Calculated properties

formula; symmetry; system; method; remark; result; measured
Ba2Sr2InGa3Al4; I4mm; +4.5% shear strain between [110] and [001]; r2SCAN; -; lowest optical phonon at the zone centre (negative if imaginary) 65.02 cm⁻¹; -
Al6P2AsSb3; P3m1; -3% biaxial strain in the (11-20) plane; optB88-vdW; -; volume 25 Å³ per atom; -
CoAu2CuSn2; Immm; -0.75% uniaxial strain along [100]; PBEsol; not the ground state; "density of states within about 0.2 eV of the Fermi level 0.619 states/eV per atom; spin polarisation near the Fermi level -32.86 %; largest spin moment on one atom 0.881 μB; energy relative to the unstrained cell 0.250 meV/atom; uniaxial stress, positive in tension -0.585 GPa"; -
AuSbSe2; R-3m; -; LAK; -; "density of states within about 0.2 eV of the Fermi level 0.285 states/eV per atom; mean Fermi velocity 6.546 10⁵ m/s"; -
Sr3Zn2O5; Immm; -; PBEsol; -; bulk modulus 104 GPa; -
ZrWIr6; P-6m2; -; HSE06; -; lowest optical phonon at the zone centre (negative if imaginary) 109.2 cm⁻¹; -
ordered In0.5Ga0.5S0.5Te0.5; Pmn2_1; -; PBEsol; -; "density 5.529 g/cm³; mean distance to the nearest neighbour 2.477 Å; lattice constant a 4.061 Å; lattice constant c 10.53 Å; mean distance from Te to its 3 nearest neighbours 2.721 Å"; -
ordered In0.2Ga0.4Al0.4Sb; I-4m2; -; PBEsol; -; "elastic constant C33 75.42 GPa; elastic constant C44 34.87 GPa; Poisson's ratio (Hill average) 0.268; Vickers hardness (empirical estimate) 4.184 GPa; longitudinal speed of sound in a polycrystal 4.147 km/s; transverse speed of sound in a polycrystal 2.335 km/s"; -
CaPt4Ag; F-43m; -; PBEsol; -; "lowest optical phonon at the zone centre (negative if imaginary) 56.47 cm⁻¹; electron-phonon coupling constant λ 0.420; electrons' mean free path at 300 K 5.460 nm"; -
LiRuSb2O6; R3; -; LDA; doubtful: it relaxed to a cell whose proportions differ from the given one's by over 8%; volume 12 Å³ per atom; -
GaAl2N3; I-4m2; -; RS-DDH; -; calculated band gap 4.9 eV; GaAl2N3 (alloy, P63mc): band gap 4.87 eV (film, optical transmittance and reflectance)
B6Sb5P; P31m; -; PBEsol; -; "hole mass (harmonic mean over directions) 0.314 m_e; shear modulus (Hill average) 97.22 GPa; Young's modulus (Hill average) 227.5 GPa; highest zone-centre vibration of the computed cell 694.6 cm⁻¹; energy of mixing from BP and BSb in the P63mc structure 31.57 meV/atom; Poisson's ratio (Hill average) 0.170"; -
Zr2CO; R-3m; -; LDA; -; "density of states within about 0.2 eV of the Fermi level 0.293 states/eV per atom; mean Fermi velocity 6.869 10⁵ m/s"; -
Rh3NiGa2; P-3m1; -; PET-OMat-S (machine-learned potential); without LO-TO splitting; top optical phonon 232 cm⁻¹; -
ordered PbSe0.5S0.25Te0.25; Cm; -1% uniaxial strain along [001]; PET-MAD-S 1.6 (machine-learned potential); without LO-TO splitting; top optical phonon 170 cm⁻¹; -
CaMnBr6; C2; -; r²SCAN+rVV10; -; "density 3.952 g/cm³; mean distance to the nearest neighbour 2.507 Å; lattice constant a 6.792 Å; lattice constant b 11.75 Å; lattice constant c 6.458 Å; β of the conventional cell 110.5 °"; -